We ran DFT-r2SCAN on Be2SeS (P-4m2) and found that its volume is 15.8 Å³ per atom.
When MgAl2Se4 (R-3m, #166) is calculated with rev-vdW-DF2, the volume is 24.3 Å³ per atom.
We ran r²SCANh on LiCu23Ta8Se32 (P-42m, #111) and found that its volume is 23.2 Å³ per atom.
As measured, YPd3 (Pm-3m) has a volume of 16.89 Å³/atom (diffraction). When L12 YPd3 (Pm-3m, #221) is calculated with DFT-r2SCAN, the volume is 17.2 Å³ per atom.